Simulation summary

With MACE-MPA-0 (machine-learned potential), we obtain for α-cristobalite SiO2 a V/N of 15.5 Å^3/atom. As measured, it has a volume of 14.27 Å³/atom (diffraction).
With DFT (LDA), we obtain for a (11-20) slab of ZnGePAs (#160) (5.9 Å film) a workfunction of 5.29 eV.